Simulation summary

## Ca3SiO [Pnma, orthorhombic], -1.5% uniaxial strain along [100]
vdW-DF2 results
cell volume per atom: 21.6 Å³/atom
expt.: unstrained Ca3SiO (Pnma): volume = 20.98 Å³/atom (diffraction)

## RbKC2 [P-1, triclinic]
r²SCAN results
cell volume per atom: 27.6 Å³/atom

## HfTiSnS6 [R-3, rhombohedral], R-3 order with 100% unlike pairs
MACE-MPA-0+D3(BJ) (machine-learned potential) results
remark: doubtful: it relaxed to a cell whose proportions differ from the given one's by over 8%
cell volume per atom: 20.8 Å³/atom

## FeMnNi3 [Imm2, orthorhombic]
PET-OMat-S (machine-learned potential) results
cell volume per atom: 11.5 Å³/atom

## AuCu5P [P4/mmm, tetragonal]
r²SCAN results
cell volume per atom: 13.3 Å³/atom

## Li2CdSiS2Se2 [Fmm2, orthorhombic]
BEEF-vdW results
cell volume per atom: 22.7 Å³/atom

## MnFe2Pb3 [Cmmm, orthorhombic]
LDA results
cell volume per atom: 18.2 Å³/atom

## PtPd2Al [Fmmm, orthorhombic], -2% uniaxial strain along [100]
r²SCAN results
cell volume per atom: 14.6 Å³/atom

## hexagonal NbB2, +1.2% biaxial strain in the (10-10) plane
HSE06 results
cell volume per atom: 9.3 Å³/atom

## Co2ZrSi2 [I4/mmm, tetragonal]
GGA-PBEsol results
cell volume per atom: 13.1 Å³/atom

## Mn3Ge [P63/mmc], at 4 GPa
r²SCAN results
remark: doubtful: the run may have ended in a false, metastable or unconverged electronic or spin state
cell volume per atom: 11.9 Å³/atom

## B2ClBr5 [Pm, monoclinic]
PET-OMat-S+D3(BJ) (machine-learned potential) results
cell volume per atom: 30.6 Å³/atom